{"compound": "InS (indium(II) sulfide)", "system": "two-dimensional crystal", "method": "PBE", "calculated minimum direct band gap [eV]": 1.792}
{"compound": "GeSi₇", "space_group": "Pm", "system": "uniaxial strain ε = -2.4% along [001]", "method": "AM05", "remark": "doubtful: the gap is so narrow that the bands may be crossed or inverted", "calculated electronic band gap [eV]": 0.1}
{"compound": "vacancy-ordered double perovskite Cs2SnCl6", "space_group": "Fm-3m", "method": "r²SCAN0", "calculated minimum direct band gap [eV]": 5.081, "expt.": "optical gap = 4.39 eV (powder, UV-vis absorption edge)"}
{"compound": "anatase-type SnO2", "space_group": "I41/amd", "method": "GW (G₀W₀@PBE)", "calculated electronic band gap [eV]": 3.1, "expt.": "SnO2 (rutile, P42/mnm): band gap = 3.6 eV (direct, low temperature)"}